Computed values

Compound	Symmetry	Case	Functional	Remark	Result	experiment
K5Fe2P4	No. 23	-	DFT-r2SCAN	the magnetic order is undecided	maximum local magnetic moment 2.96 μB; saturation magnetisation μ_0M_s 0.00 T; Fermi-level spin polarization magnitude 0.0 %; energy of the lowest non-ferromagnetic order relative to the ferromagnetic state -223 meV per magnetic atom	-
Be2B2O5	No. 36	-	DFT-r2SCAN	-	calculated Eg 8.34 eV	-
L12 ScPd3	No. 221	-	DFT-PBE	-	magnetization M 0.00 μ_B/atom	-
Ti2CSb2	No. 194	-	DFT-PBE	-	magnetization M 0.00 μ_B/atom	-
cadmium silicon diphosphide	No. 122	share: 35	HSE06 with 35% exact exchange	-	HSE06 band gap with 35% exact exchange 2.28 eV	band gap 2.2 eV (chalcopyrite, 0 K)
CrWF6	No. 149	-	r2SCAN+U	-	theoretical density 5.90 g/cm³; E_hull (compound itself excluded from the hull) 14 meV atom⁻¹	-
sulvanite-type copper tantalum sulfide	No. 215	-	DFT-PBE	-	calculated minimum direct band gap 2.32 eV	-
KIn3Sn	P4/nmm	-	DFT-r2SCAN	-	magnetization M 0.00 μ_B/atom	-
NaNiInF6	P312	-	r2SCAN+U, quasi-harmonic to first order	-	αV/3 (300 K, r2SCAN+U) 21.3 ×10⁻⁶ K⁻¹; mean Grüneisen coefficient at 300 K using Hubbard-corrected r2SCAN 0.87; (∂p/∂T)_V (300 K, r2SCAN+U) 2.27 MPa/K; thermal expansion coefficient along the a axis at 300 K (r2SCAN+U) 7.6 ×10⁻⁶ K⁻¹; b-axis thermal expansion coefficient at 300 K (r2SCAN+U) 7.6 ×10⁻⁶ K⁻¹; c-axis thermal expansion coefficient at 300 K (r2SCAN+U) 48.7 ×10⁻⁶ K⁻¹	-
K2Ti2Sb2O	No. 139	-	r2SCAN linear response	-	Weiss constant θ from linear-response Jij 230 K	-
Rb2LuInBr6	No. 4	-	r2SCAN+rVV10	-	theoretical density 4.39 g/cm³; E_hull (compound itself excluded from the hull) 21 meV atom⁻¹; crystal binding energy relative to isolated atoms 3.56 eV atom⁻¹	-
EuTiTaO6	No. 149	-	DFT-r2SCAN	-	ΔHf -3.25 eV atom⁻¹	-
titanium(IV) fluoride	No. 139	nonmagnetic calculation	r2SCAN+U	-	calculated Eg 3.70 eV	-
HfRe2	No. 194	-	DFT-PBE	-	shear modulus μ 75.2 GPa; elastic modulus (E) 206 GPa	-
Pb2(OH)Cl3·4H2O	No. 1	nonmagnetic calculation	r2SCAN+rVV10	-	theoretical density 3.93 g/cm³; crystal binding energy relative to isolated atoms 3.54 eV atom⁻¹	-
1T-chromium ditelluride	-	-	r2SCAN+rVV10	the magnetic order is undecided	maximum local magnetic moment 2.96 μB; saturation magnetisation μ_0M_s 0.38 T; Fermi-level spin polarization magnitude 29 %; energy of the lowest non-ferromagnetic order relative to the ferromagnetic state 2 meV per magnetic atom	saturation moment per atom 0.7 μB (magnetisation)
CsCuUTe3	Cmcm	-	r2SCAN+rVV10	-	ΔHf -0.97 eV atom⁻¹	-
K2NaAgF6	No. 225	-	DFT-HSE06	-	magnetization M 0.00 μ_B/atom	-
AgCd2InSe4	No. 121	-	DFT-HSE06	-	calculated Eg 1.19 eV	-
GaMoO(AsO4)2	P4cc	-	r2SCAN+U	-	maximum local magnetic moment 0.42 μB; saturation magnetisation μ_0M_s 0.00 T; energy of the lowest non-ferromagnetic order relative to the ferromagnetic state -1 meV per magnetic atom	-
CaCo2O6	No. 162	-	DFT-r2SCAN	-	maximum local magnetic moment 1.05 μB; saturation magnetisation μ_0M_s 0.46 T; Fermi-level spin polarization magnitude 100 %; energy of the lowest non-ferromagnetic order relative to the ferromagnetic state 11 meV per magnetic atom	-
UTa4C5	No. 166	-	DFT-PBEsol	-	f-electron excitation energy to the unoccupied bands in the Hubbard-I approximation 2.7 eV	-
Sr8YNi	No. 166	-	DFT-r2SCAN	-	volume 48.8 Å³/atom	-
NaEuAu5Si3	No. 99	-	the learned potential PET-OMATPES, at its own relaxed structure and not DFT's	-	volume after relaxation with a machine-learning potential only 19.70 Å³/atom; ML-potential formation energy at its own relaxed geometry -0.389 eV atom⁻¹; ΔE_hull from MLFF-only structural relaxation 47 meV atom⁻¹	-
ScTi3N5	No. 8	-	evGW0	-	calculated Eg 2.22 eV	-
CuScPN3	Cc	-	DFT-HSE06	-	magnetization M 0.00 μ_B/atom	-
BeCrF3	No. 221	-	DFT-r2SCAN	-	maximum local magnetic moment 4.26 μB; saturation magnetisation μ_0M_s 0.00 T; Fermi-level spin polarization magnitude 0.0 %; energy of the lowest non-ferromagnetic order relative to the ferromagnetic state -18 meV per magnetic atom	-
CeNiC2	No. 9	-	DFT-r2SCAN	-	volume 13.2 Å³/atom	-
LiBaSeF	No. 129	-	DFT-HSE06	-	calculated minimum direct band gap 4.10 eV; theoretical density 4.66 g/cm³; E_hull (compound itself excluded from the hull) 45 meV atom⁻¹	-
AgAlSiS4	No. 7	-	DFT-r2SCAN	-	volume 21.4 Å³/atom	-
NaMgMn(PO4)2	No. 8	element: Na	r2SCAN+U	-	E_hull after complete Na extraction 24 meV atom⁻¹	-
CsU2O6	No. 74	-	r2SCAN+U	-	ΔHf -3.19 eV atom⁻¹	Cs2U4O12 (α): formation enthalpy -5571.8 kJ/mol, or -3.2082 eV/atom (298.15 K, solution calorimetry cycle)